Calculated properties

Formula, Space group, Theory, Result, lab value
lithium niobium oxide (Li₃NbO₃), "Pmn2₁, orthorhombic", r²SCAN, calculated smallest direct gap 1.52 eV, -
ReBrCl₃, "Pbca, orthorhombic", HSE, calculated smallest direct gap 2.33 eV, -
Rb4Ag4BrF15, Cm, HSE, calculated smallest direct gap 2.63 eV; calculated E_g (with SOC) 2.45 eV, -
La2NbO4, Ama2, r²SCAN, calculated smallest direct gap 0.86 eV, -
lithium beryllium aluminum oxide (LiBe₂AlO₄), "P3m1, trigonal", HSE, calculated smallest direct gap 8.89 eV, -
Lu₂HgSiO₆, "P1̄, triclinic", r²SCAN+rVV10, calculated smallest direct gap 3.31 eV, -
yttrium vanadium iodide (YVI₅), "C2/m, monoclinic", r²SCAN+U+rVV10, calculated smallest direct gap 2.48 eV, -
ZnInAlAs₂Te, "Cm, monoclinic", HSE, calculated smallest direct gap 1.69 eV, -
BaMgVF6, C2/c, r²SCAN+U, calculated smallest direct gap 3.14 eV, -
Zn₂AuSbO₆, "I2₁2₁2₁, orthorhombic", r²SCAN+rVV10, calculated smallest direct gap 1.33 eV, -
SrGeO₂, "Pbcm, orthorhombic", r²SCAN, calculated smallest direct gap 2.95 eV, -
LaCu₃AlTc₃O₁₂, "R3̄, rhombohedral", r²SCAN+U, calculated smallest direct gap 0.55 eV, -
bismuth manganese tin sulfide (Bi₂MnSnS₆), "Pc, monoclinic", r²SCAN+rVV10, calculated smallest direct gap 0.96 eV, -
Cd₂SeI₂, "P3̄m1, trigonal", r²SCAN+D4, calculated smallest direct gap 1.65 eV, -
lithium silver aluminum sulfide (LiAgAl₂S₄), "Pc, monoclinic", r²SCANh, calculated smallest direct gap 4.28 eV; calculated E_g (with SOC) 4.05 eV; crystallographic density D_x 3.00 g/cm³; E_compound − E_competing phases 0 meV/atom, -
CsLu(AsO₄)F, "Pna2₁, orthorhombic", HSEsol, calculated smallest direct gap 6.15 eV; crystallographic density D_x 5.32 g/cm³; E_compound − E_competing phases -17 meV/atom, -
barium zinc oxide (Ba₃Zn₂O₅), "Pbca, orthorhombic", r²SCAN, calculated smallest direct gap 2.79 eV, -
cesium auride, "Fm3̄m, cubic", HSE, calculated smallest direct gap 2.50 eV; calculated E_g (with SOC) 2.46 eV, CsAu (Pm-3m): band gap 2.5 eV
TaW2N5, P3m1, r²SCAN, calculated smallest direct gap 0.19 eV, -
nickel indium aluminum oxide (Ni₂InAlO₅), "P1̄, triclinic", r²SCAN+U, calculated smallest direct gap 2.76 eV, -
Cs₅CBr₄, "P1̄, triclinic", HSE, calculated smallest direct gap 3.57 eV, -
NaCa2CuS3, R3m, HSE, calculated smallest direct gap 2.52 eV, -
In2GeSe5, Cmce, r²SCAN+rVV10, calculated smallest direct gap 1.42 eV, -
GeWO₅, "P1̄, triclinic", r²SCAN+rVV10, calculated smallest direct gap 1.58 eV, -